{"formula": "1T-palladium disulfide", "lab value": "PdS2 (Pbca): band gap 0.7 eV", "xc": "vdW-DF-C09", "calculated band gap E_g [eV]": 0.00}
{"formula": "La2Zn6Ge3", "sg": "P-62m", "case": "(10-10) surface, 19.7 Å film", "xc": "r2SCAN+SOC", "calculated band gap E_g [eV]": 0.00}
{"formula": "(110)-oriented tetragonal Ta4NbW surface", "sg": "P4/mmm", "case": "9.2 Å thin film", "xc": "HISS+SOC", "calculated band gap E_g [eV]": 0.00}
{"formula": "(100)-oriented tetragonal AgCu4Al2 surface", "sg": "I4/mmm", "case": "4.5 Å thin film", "xc": "HSE06", "calculated band gap E_g [eV]": 0.00}
{"formula": "(100)-oriented monoclinic TiWO3 surface", "sg": "C2/m", "case": "10.4 Å thin film", "xc": "PBEsol+DMFT", "calculated band gap E_g [eV]": 0.00}
{"formula": "MgPb2S2Se", "sg": "P3m1", "case": "(11-20) surface, 8.1 Å film", "xc": "r2SCAN+rVV10", "calculated band gap E_g [eV]": 2.07}
{"formula": "(110)-oriented orthorhombic WPd4Au surface", "sg": "Pmmm", "case": "6.8 Å thin film", "xc": "r2SCAN", "calculated band gap E_g [eV]": 0.00}
{"formula": "MnFeSi2", "sg": "P21", "case": "(100) surface, 8.9 Å film", "xc": "HSE06", "calculated band gap E_g [eV]": 0.00}
{"formula": "(100)-oriented monoclinic MgPd7Sb2As2 surface", "sg": "C2/m", "case": "8.1 Å thin film", "xc": "HSE06", "calculated band gap E_g [eV]": 0.00}
{"formula": "KLi2Sb", "case": "(010) film, thickness ≈ 14 Å, indices referred to the ordered cell", "xc": "LDA", "calculated band gap E_g [eV]": 0.95}
{"formula": "Nb5In2", "sg": "C2/m", "case": "(100) surface, 14.9 Å film", "xc": "HSE06", "calculated band gap E_g [eV]": 0.00}
{"formula": "(11-20)-oriented rhombohedral Hf2GaN surface", "sg": "R3m", "case": "7.9 Å thin film", "xc": "HSE06", "calculated band gap E_g [eV]": 0.00}